With r2SCAN+rVV10, we obtain for Sr2GeVO6 (P-3m1) (remark: doubtful: it includes the strain energy of another functional's geometry) an enthalpy of formation of -2.6 eV per atom.
With DFT-LDA, we obtain for Ba2TiMoO6 (Fm-3m, #225) an atomic volume of 12 Å³ per atom.
With WC, we obtain for ordered Hf0.5Zr0.5O2 (P-4m2, #115) ([001] axis strained uniaxially by +2%) an electron effective mass m* of 0.92 m_0.
With rev-vdW-DF2, we obtain for tantalum nitride (TaN) (I4_1md, #109) (+1% equibiaxial strain in (001)) a computed lowest direct band-gap energy E_dir of 0.838 eV.
Calculations on Mn2As (P4/nmm) with DFT (PBEsol) yield a D(E) averaged from about 0.2 eV below to about 0.2 eV above E_F of 0.607 states/eV per atom, a spin polarisation in the vicinity of the Fermi level of -30.42 % and a largest atomic spin magnetic moment of 2.894 Bohr magnetons. As measured, Mn2As (P4/nmm) has an ordered moment of 3.5 μB (Cu2Sb (C38) type, for Mn, 298 K, B site, neutron diffraction).
Calculations on LaBiAl2O6 (R32, #155) with DFT (PBEsol) yield an electron effective mass m* of 0.32 m_0.
Calculations on CdZnSSe (Pmm2) with GW (G₀W₀@PBE) yield a computed band gap of 1.6 eV. When Cd0.5Zn0.5S0.5Se0.5 (wurtzite, P63mc) is measured, the band gap is 2.43 eV (film, 300 K, optical transmission).
Calculations on GaAl3N4 (Cm) (+0.5% biaxial strain in the (001) plane) with PW91 yield a computed lowest direct band-gap energy E_dir of 3.459 eV. Measurements on GaAl3N4 (alloy, P63mc) find a band gap of 5.2 eV (film, doped, 295 K, photoluminescence).
Calculations on HfSiC2 (Cm, #8) with DFT (PBEsol) (remark: doubtful) yield an electron effective mass m* of 0.71 m_0.
With DFT (PBE), we obtain for La2Co3MnSi4 (P-4m2) an atomic volume of 16 Å³ per atom.
Calculations on Ba3HfF10 (Pmmm, #47) with BLYP yield a computed band gap of 5.1 eV.
With DFT (PBE), we obtain for W4AlC3 (P63/mmc) an enthalpy of formation of 0.1 eV per atom.
Calculations on IGZO (InGaZnO4) (R3m, #160) (-0.75% equibiaxial strain in (0001)) with DFT (PBE) (remark: doubtful) yield a hole eff. mass (directional harmonic avg.) of 1.008 m_0.
Calculations on ZnB2ZrO6 (R-3, #148) (using the CdB2ZrO6 cell parameters) with DFT (PBE) yield a mean NN distance of 1.568 Å and an average nearest-neighbor distance at the 6-coordinate Zn site of 2.306 Å.
With DFT-LDA, we obtain for AuMnC2O6 (R-3) an atomic volume of 10 Å³ per atom.
Calculations on VSn3S7Se (P3m1, #156) with DFT-LDA (remark: doubtful: it includes the strain energy of another functional's geometry) yield an enthalpy of formation of -0.6 eV per atom.